Computed values

Q: What does DFT-PBEsol give for monoclinic Sc2Ge2S7 [C2/m]?
A: The softest optical mode frequency at q = 0 (negative if unstable) is -178.9 cm⁻¹.

Task: estimate the DFT-r2SCAN result for monoclinic Sr2CaCo3Si6 [C2/m].
Answer: softest optical mode frequency at q = 0 (negative if unstable) 84.64 cm⁻¹

Q: What does DFT-HSE06 give for rhombohedral NaAg2ScCl6 [R3]?
A: The softest optical mode frequency at q = 0 (negative if unstable) is 26.48 cm⁻¹.

Task: estimate the DFT-HSE06 result for delta-Ni2Al3 [P-3m1].
Answer: softest optical mode frequency at q = 0 (negative if unstable) 207.2 cm⁻¹

Q: What does DFT-PBEsol give for orthorhombic Sc3GaO [Pmmm]?
A: The softest optical mode frequency at q = 0 (negative if unstable) is 107.0 cm⁻¹, the electron-phonon coupling constant λ is 0.314 and the electronic mean free path at T = 300 K is 5.837 nm.

Q: What does PET-OMat-S (machine-learned potential) give for MgScPt [Cmcm] (-1.5% biaxial strain in the (001) plane)?
A: The softest optical mode frequency at q = 0 (negative if unstable) is 72.41 cm⁻¹.

Task: estimate the PET-OMat-S (machine-learned potential) result for LaPdSi [I41md] (+0.75% uniaxial strain along [110]).
Answer: softest optical mode frequency at q = 0 (negative if unstable) 66.01 cm⁻¹

Task: estimate the DFT-PBEsol result for trigonal Rb2TeO3 [P321] ((0001) in-plane biaxial strain of -0.75%).
Answer: softest optical mode frequency at q = 0 (negative if unstable) 58.39 cm⁻¹

Q: What does GAM give for tetragonal Cd2HgZnTe4 [P-4m2]?
A: The softest optical mode frequency at q = 0 (negative if unstable) is 16.83 cm⁻¹.

Q: What does DFT-r2SCAN give for monoclinic Cu4ZnAl [C2/m] ((100) in-plane biaxial strain of +0.75%) (remark: doubtful: it relaxed to a cell whose proportions differ from the given one's by over 8%)?
A: The softest optical mode frequency at q = 0 (negative if unstable) is 111.4 cm⁻¹.

Q: What does DFT-PBEsol give for cubic ScZrW4 [F-43m] ((111) in-plane biaxial strain of -2.25%)?
A: The softest optical mode frequency at q = 0 (negative if unstable) is 128.9 cm⁻¹.

Task: estimate the DFT-r2SCAN result for Al4GeO8 [C2/m].
Answer: softest optical mode frequency at q = 0 (negative if unstable) 173.9 cm⁻¹, orientationally averaged electronic relative permittivity εr,∞ 3.028 and n∞ (orientational average) 1.740

Q: What does SevenNet-l3i5 (machine-learned potential) give for Ta2WB4 [Immm]?
A: The softest optical mode frequency at q = 0 (negative if unstable) is 55.19 cm⁻¹.

Q: What does N12 give for gamma-TeO2 [P212121] (shear strain of +3% between the [010] and [001] directions)?
A: The softest optical mode frequency at q = 0 (negative if unstable) is 57.71 cm⁻¹, the orientationally averaged electronic relative permittivity εr,∞ is 4.715 and the n∞ (orientational average) is 2.171.
In the lab, unstrained TeO2 (alpha, tetragonal paratellurite, P41212) shows an electronic permittivity of 5.38 (single crystal, along c, 300 K, FT-IR reflectance). In the lab, unstrained TeO2 (paratellurite, P41212) shows a refractive index of 2.41 (single crystal).

Q: What does rVV10 give for trigonal TiPb2S3Se3 [P3m1] (in the TiSn2S3Se3 lattice)?
A: The softest optical mode frequency at q = 0 (negative if unstable) is 12.58 cm⁻¹.

Q: What does PET-OMAD-S (machine-learned potential) give for tetragonal LaSb2B2N [I4/mmm]?
A: The softest optical mode frequency at q = 0 (negative if unstable) is -122.8 cm⁻¹.